1. Ag4InGaB2S8 (space group C2, no. 5): HSE06 hybrid DFT calculated direct band gap 2.651 eV
2. Li4NCl (space group R-3m, no. 166), -1.5% biaxial strain in the (10-10) plane: WC E_strain 1.844 meV atom⁻¹, average in-plane normal stress (+ tensile, − compressive) -1.429 GPa
3. tetragonal CaWO4, +2.25% shear strain between [110] and [001]: PET-OMat-S+D3(BJ) (machine-learned potential) E_strain 0.488 meV atom⁻¹, shear stress 0.528 GPa
4. BaPt2Si (space group Pmmn), on the lattice of BaCo2Si: r2SCAN meta-GGA electronic density of states near the Fermi level (within about 0.2 eV) 0.351 states/eV per atom
5. Mg4Sc6HfZr (space group I4/mmm): DFT (PBEsol) V/N 22.8 Å^3/atom
6. Sn3S2Se4 (space group P3m1, no. 156): mBEEF (remark: doubtful: it includes the strain energy of another functional's geometry) formation energy per atom -0.33 eV per atom
7. Lu2TeS (space group R-3m): r2SCAN meta-GGA formation energy per atom -1.71 eV per atom
8. HfSn2S6, sheet, +1.2% biaxial strain in its plane: r2SCAN meta-GGA CBM effective mass 0.70 mₑ
9. ScPd2Ga4 (space group R-3m), +1% uniaxial strain along [11-20]: DFT (PBEsol) electronic density of states near the Fermi level (within about 0.2 eV) 0.329 states/eV per atom, E_strain 0.567 meV atom⁻¹, uniaxial stress σ (positive in tension) 1.125 GPa
10. Be4HgTe5 (space group I-4m2, no. 119): r2SCAN meta-GGA CBM effective mass 0.78 mₑ
11. NbRh2Fe (space group P4/mmm, no. 123): rVV10 calculated energy gap 0.00 eV
12. Cs2CeI6 (space group P-3m1, no. 164): SevenNet-0 (machine-learned potential) formation energy per atom -1.55 eV per atom
13. Ti2CrMo (space group P4/mmm, no. 123): r²SCAN+rVV10 electronic density of states near the Fermi level (within about 0.2 eV) 0.907 states/eV per atom, average v_F 3.718 10⁵ m/s, DOS spin polarization near E_F -15.97 %, largest local spin magnetic moment μ_spin 2.817 μB
14. SrAg2Sn2 (space group Pmmn, no. 59): PET-OMat-S (machine-learned potential) V/N 26.3 Å^3/atom [observed: SrAg2Sn2 (I4/mmm): volume = 25.58 Å³/atom (diffraction)]
15. PbCrF6 (space group R-3, no. 148): PET-OMat-S (machine-learned potential) c44 13.55 GPa, VRH Poisson's ratio 0.113, longitudinal wave velocity of the polycrystalline aggregate 2.277 km/s, transverse sound velocity v_t of the polycrystalline aggregate 1.504 km/s, elastic Debye temperature θ_D 188.0 K
16. cubic perovskite BaVO3: DFT-LDA (remark: doubtful) largest local spin magnetic moment μ_spin 0.000 μB
17. Pd3Se2 (space group R32, no. 155): HSE06 hybrid DFT lowest q = 0 optical phonon frequency ν_opt (minus sign if imaginary) 114.4 cm-1
18. C20H18 (space group C2, no. 5): r²SCAN+D3(BJ) calculated direct band gap 3.362 eV
19. Mg2AgAlTe4 (space group I-42m, no. 121), -0.5% biaxial strain in the (100) plane: r²SCAN+rVV10 V/N 31.7 Å^3/atom
20. Nb3Ru6AlAg2 (space group Immm, no. 71): MACE-MPA-0 (machine-learned potential) lowest q = 0 optical phonon frequency ν_opt (minus sign if imaginary) 78.81 cm-1
21. SrCaTeO5 (space group Cm, no. 8): MS1 CBM effective mass 0.62 mₑ
22. Li2InAlSSe3 (space group P1, no. 1): DFT (PBEsol) CBM effective mass 0.27 mₑ
23. Sr4ZnCdSi4O2S12 (space group P-4, no. 81), +1% uniaxial strain along [100]: HSE06 hybrid DFT V/N 23.2 Å^3/atom
24. AlB2N2Sb (space group P3m1, no. 156): PET-MAD-S 1.6 (machine-learned potential) c11 150.5 GPa, c12 190.8 GPa, c13 87.86 GPa, c33 392.6 GPa, c44 93.40 GPa
25. Pt2AuSn4 (space group R-3m, no. 166), +3% biaxial strain in the (0001) plane: PET-OMat-S (machine-learned potential) V/N 23.7 Å^3/atom
26. SrScFe4Ge4 (space group C2/m): MACE-MPA-0 (machine-learned potential) (remark: without LO-TO splitting) highest optical phonon frequency at Γ 218 cm-1
27. HfFeAl5 (space group P4/mmm, no. 123), -2.4% biaxial strain in the (110) plane: rMS-RPBEl V/N 15.6 Å^3/atom
28. SnZnS2 (space group P-3m1, no. 164): PET-OMat-S (machine-learned potential) (remark: without LO-TO splitting) highest optical phonon frequency at Γ 236 cm-1
29. Nb2SSeTe2 (space group P3m1, no. 156), +1% biaxial strain in the (0001) plane: r²SCAN+rVV10 electronic density of states near the Fermi level (within about 0.4 eV) 0.727 states/eV per atom, E_strain 2.704 meV atom⁻¹, average in-plane normal stress (+ tensile, − compressive) 1.657 GPa
30. Sr4SeTe3 (space group Cmmm, no. 65), -2.4% uniaxial strain along [100]: HSE06 hybrid DFT maximum distance from Te to its first-shell neighbors 3.378 Å, average strain perpendicular to the loading direction 0.662 %
31. Y3PdNiCuGa3 (space group P-6, no. 174): SevenNet-0 (machine-learned potential) (remark: doubtful: it relaxed to a cell whose proportions differ from the given one's by over 8%) c44 22.76 GPa, VRH Poisson's ratio 0.418, longitudinal wave velocity of the polycrystalline aggregate 4.037 km/s, transverse sound velocity v_t of the polycrystalline aggregate 1.519 km/s, elastic Debye temperature θ_D 192.1 K
32. AgTiSnS4 (space group Imma, no. 74), +2% uniaxial strain along [001], other dimensions held: DFT-LDA electronic density of states near the Fermi level (within about 0.4 eV) 0.331 states/eV per atom